r2SCAN predicts that NiBiSe (space group Pmn2$_1$) has a calculated band gap E$_g$ of 0.00 eV.
LDA gives Mg$_4$GeS$_5$ (space group I4) an E$_{form}$ of -1.33 eV per atom.
rMGGAC predicts that Na$_2$S$_2$O$_5$ (space group P2$_1$/m) has an electron band mass of 1.87 m0.
LDA predicts that PbZnS$_2$ (space group Pmn2$_1$) (same cell size and shape as HgZnS$_2$) (remark: doubtful: a control may not isolate what it is meant to, or may not be quite as described) has a calculated E$_g$ (direct) of 1.046 eV.
r2SCAN gives KTaF$_6$ (space group R-3m) an electron band mass of 6.20 m0.
HSE06 gives CdHgZn$_2$Se$_4$ (space group P-42m) an atomic volume of 26.0 Å³/atom.
HSE06 predicts that Ti$_3$Mo$_3$RhCu (space group R3) has an atomic volume of 14.9 Å³/atom.
HSE06 predicts that MgZr$_2$Rh (space group P4mm) (+1.5% [110] uniaxial strain, lateral dimensions fixed) has a calculated band gap E$_g$ of 0.00 eV.
r2SCAN predicts that Ca$_4$AuGa (space group P4/mmm) has an intrinsic resistivity at 300 K of 23.3 μΩ·cm.
r²SCAN+rVV10 predicts that Ga$_2$AlB$_2$N$_5$ (space group Imm2) has an E$_{form}$ of -0.90 eV per atom.
TASK gives AgInAt$_4$ (space group I-4) a calculated band gap E$_g$ of 2.37 eV.
r2SCAN predicts that Pd$_6$Ge$_2$Si (space group P-62m) has a density of states N(E) averaged over approximately E$_F$ ± 0.2 eV of 0.215 states/eV per atom.
PET-OMat-S (machine-learned potential) predicts that NbMo$_5$W$_2$ (space group P-4m2) has an aggregate shear-wave velocity V$_S$ of 2.791 km s⁻¹ and a Debye temperature from elastic wave velocities of 366.1 K.
r2SCAN predicts that In2Al4N3As3 (space group P3m1) has a lowest zone-centre optic mode frequency (negative when imaginary) of 30.40 1/cm.
PET-OMat-S (machine-learned potential) gives Ba$_2$Au (space group Amm2) an E$_{form}$ of -0.48 eV per atom.
PET-MAD-S 1.6 (machine-learned potential) predicts that MgSc$_2$Ti (space group Cmmm) has a maximum phonon frequency at Γ (simulation cell) of 226.9 1/cm.
HSE06 predicts that Li$_2$AlCoO$_4$ (space group P2/m) has a density of 4.288 g/cm^3, a mean nearest-neighbour distance of 1.945 angstrom, a unit-cell edge length a of 4.824 angstrom, a b-axis length of 2.794 angstrom, a lattice constant c of 4.972 angstrom and a lattice angle β of the conventional cell of 108.9 °.
LDA predicts that Ga$_3$AlSb$_4$ (space group P3m1) has an atomic volume of 27.9 Å³/atom.
PBEsol gives Ba2SnO4 (space group Pbam) an E$_{form}$ of -2.33 eV per atom.
RPA@r²SCAN gives Hf2N (space group R-3m) (remark: doubtful: it includes the strain energy of another functional's geometry) an E$_{form}$ of -1.15 eV per atom.
Experiment gives unstrained BaTiO3 (P4mm) a thermal conductivity of 3 W/(m K) (ceramic), a thermal conductivity of 4.2 W/(m K) (single crystal, in the basal plane, 295 K, scanning thermal microscopy) and a thermal conductivity of 2.7 W/(m K) (single crystal, along c, 295 K, scanning thermal microscopy). PBEsol gives rhombohedral BaTiO$_3$ (space group R3m) (+0.8% biaxial strain parallel to (0001)) a lowest zone-centre optic mode frequency (negative when imaginary) of 155.7 1/cm, a κ$_l$,avg (300 K) of 5.969 W m-1 K-1, a basal-plane (⊥ c) lattice thermal conductivity at T = 300 K of 5.962 W m-1 K-1, a lattice thermal conductivity in the c direction at 300 K of 5.982 W m-1 K-1 and an orientation-averaged phonon thermal conductivity at 300 K for isotopically pure material of 5.988 W m-1 K-1.
HSEsol predicts that L12 CrPd$_3$ (space group Pm-3m) (remark: not the ground state; without LO-TO splitting) has a highest Γ-point phonon frequency of 217 1/cm.
PBEsol predicts that MgZn3Te4 (space group P-43m) (remark: without LO-TO splitting) has a highest Γ-point phonon frequency of 265 1/cm.
HSE06 predicts that ZrPtZn$_2$ (space group Cmcm) has a density of states N(E) averaged over approximately E$_F$ ± 0.2 eV of 0.252 states/eV per atom.
PET-OMAD-S+D3(BJ) (machine-learned potential) gives GaAl$_4$Sb$_5$ (space group I-4m2) an E$_{form}$ of -0.04 eV per atom.
SevenNet-0 (machine-learned potential) gives IrIn$_2$ (space group Fm-3m) a lowest zone-centre optic mode frequency (negative when imaginary) of 114.6 1/cm.
MACE-MPA-0 (machine-learned potential) gives Lu$_4$PAsBiSb (space group P2/m) a bulk modulus B$_0$ of 69 GPa.
rMS-RPBEl predicts that Al$_2$BP$_2$As (space group P3m1) (-1% biaxial strain parallel to (10-10)) has an atomic volume of 18.4 Å³/atom.
r2SCAN predicts that MgWRh2 (space group P4/mmm) has a density of states N(E) averaged over approximately E$_F$ ± 0.2 eV of 0.587 states/eV per atom and an average Fermi velocity of 5.519 10⁵ m/s.
PET-MAD-S 1.6 (machine-learned potential) gives Ra$_2$AuInO$_4$ (space group P4/mmm) a lowest zone-centre optic mode frequency (negative when imaginary) of 50.13 1/cm.
r2SCAN predicts that Ta$_2$AlC (space group R3m) has a density of states N(E) averaged over approximately E$_F$ ± 0.2 eV of 0.305 states/eV per atom and an average Fermi velocity of 6.091 10⁵ m/s.
PET-MAD-S 1.6 (machine-learned potential) gives CaYGaSi (space group Amm2) an E$_{form}$ of -0.71 eV per atom.